Simulation summary

Formula & Symmetry & Case & experiment & Theory & Remark & Result \\
\hline
FeV & #221 & - & - & r2SCAN & doubtful & Debye temperature from elastic constants 518.4 K \\
cubic AlN & #216 & - & AlN (F-43m): smallest direct gap 5.93 eV (film, spectroscopic ellipsometry) & TPSS & - & calculated minimum direct band gap 4.106 eV \\
ZrS$_{2}$ & - & free-standing 2D crystal, -0.75% uniaxial strain along a shortest lattice vector & - & r2SCAN & - & electron affinity χ 5.25 eV \\
Sn & Fm-3m & -1.2% uniaxial strain along [111] & - & LDA & doubtful: the k-mesh, or the interpolation on it, may be too coarse & E(ε) − E(0) -0.807 meV/atom; σ$_{uniaxial}$ (tensile > 0) 0.678 GPa \\
ordered Ni$_{2}$Ge$_{0.75}$Si$_{0.25}$ & #25 & - & - & r2SCAN & - & lattice constant a 3.956 Å; b-axis lattice constant 5.011 Å; lattice parameter c 6.843 Å; ρ$_{calc}$ 8.759 g/cm3; nearest-neighbor distance averaged over all atoms 2.342 Å; minimum first-shell coordination distance d$_{min}$ of Ge 2.275 Å \\
InN & - & at 4.5 GPa & InN (P63mc) at ambient pressure: density 6.89 g/cm³ (298 K, Archimedean displacement); InN (hexagonal, P63mc) at ambient pressure: a = 3.54, c = 5.704 Å & PBEsol & - & lattice constant a 3.502 Å; lattice parameter c 5.652 Å; ρ$_{calc}$ 7.128 g/cm3; nearest-neighbor distance averaged over all atoms 2.134 Å; minimum first-shell coordination distance d$_{min}$ of N 2.134 Å; longest center-to-vertex distance in the N coordination polyhedron 2.143 Å \\
Fe3PdNi2 & C2/m & +2% biaxial strain in the (001) plane & - & PBEsol & - & lattice constant a 10.93 Å; b-axis lattice constant 2.638 Å; lattice parameter c 5.124 Å; ρ$_{calc}$ 9.089 g/cm3; nearest-neighbor distance averaged over all atoms 2.476 Å; minimum first-shell coordination distance d$_{min}$ of Pd 2.562 Å \\
Ga$_{3}$PO$_{7}$ & #160 & +3% biaxial strain in the (0001) plane & - & PBE & - & hole conductivity effective mass (directional harmonic mean) 3.040 mₑ \\
WRuC$_{2}$ & #156 & - & - & r2SCAN & doubtful & electronic density of states at the Fermi level N(E$_{F}$) 0.311 states/eV per atom \\
ordered AlAs$_{0.5}$Sb$_{0.5}$ & #115 & - & - & PBEsol & - & average volume per atom 26.0 Å³/atom \\
Pb2TiTaO6 & P4/mmm & +1% uniaxial strain along [100] & - & PBEsol & doubtful & largest local spin magnetic moment μ$_{spin}$ 0.348 μB \\
bismuth aluminum iron oxide Bi$_2$AlFeO$_6$ & R3 & - & - & WC & not the ground state; doubtful & hole conductivity effective mass (directional harmonic mean) 4.117 mₑ \\
HgSnS$_{2}$ & #115 & - & - & PBEsol & without LO-TO splitting & highest Γ-point phonon frequency 244 1/cm \\
Sn6Si5C & P3m1 & - & - & PBEsol & - & lattice constant a 4.066 Å; lattice parameter c 20.86 Å; ρ$_{calc}$ 4.807 g/cm3; nearest-neighbor distance averaged over all atoms 2.457 Å \\
NiTiZr$_{2}$Si$_{4}$ & #6 & - & - & PET-OMat-S (machine-learned potential) & - & formation energy per atom -0.62 eV/atom \\
ordered Ga$_{0.5}$Al$_{0.5}$N & #156 & at 7.5 GPa & - & PBEsol & - & volume change -3.496 % \\
NbTaCN & #8 & at 3 GPa & - & PBE & - & near-Fermi-level density of states (DOS, window half-width ≈ 0.2 eV) 0.518 states/eV per atom; mean Fermi velocity ⟨v$_{F}$⟩ 3.384 10⁵ m/s \\
NiRu$_{4}$Mo$_{3}$B$_{2}$ & #127 & - & - & PBE & - & average volume per atom 12.5 Å³/atom \\
Pb$_{3}$SnCGe$_{3}$ & #8 & - & - & r2SCAN & - & mean distance between the Pb site and its first-shell neighbors 2.357 Å \\
Re & #194 & - & - & r2SCAN & - & average volume per atom 14.7 Å³/atom \\
SiO2 & P6422 & +0.5% uniaxial strain along [11-20] & unstrained SiO2 (P6222): volume 13.23 Å³/atom (diffraction) & Tersoff (force field) & - & average volume per atom 14.3 Å³/atom \\
ordered CdSe$_{0.2}$Te$_{0.8}$ & #160 & -1.6% biaxial strain in the (0001) plane & unstrained CdSe0.2Te0.8 (alloy, F-43m): band gap 1.43 eV (photoluminescence) & revPBE & - & calculated bandgap energy 0.50 eV \\
body-centered cubic Li & - & - & volume 21.63 Å³/atom (293 K, diffraction) & PBEsol & - & average volume per atom 20.1 Å³/atom \\
CrTiTe$_{2}$ & #164 & - & - & MACE-MPA-0 (machine-learned potential) & doubtful: it relaxed to a cell whose proportions differ from the given one's by over 8% & formation energy per atom -0.36 eV/atom \\